DFT results

[PET-OMat-S (machine-learned potential)] orthorhombic magnesium silicon nitride (Pna2₁, #33), uniaxial [010] strain of -1.2% (remark: without LO-TO splitting): highest phonon wavenumber at q = 0 (without LO–TO splitting) = 936 1/cm; vs measured: unstrained MgSiN2 (wurtzite-derived orthorhombic, Pna21): highest zone-centre phonon 1026 cm⁻¹ (powder, Raman)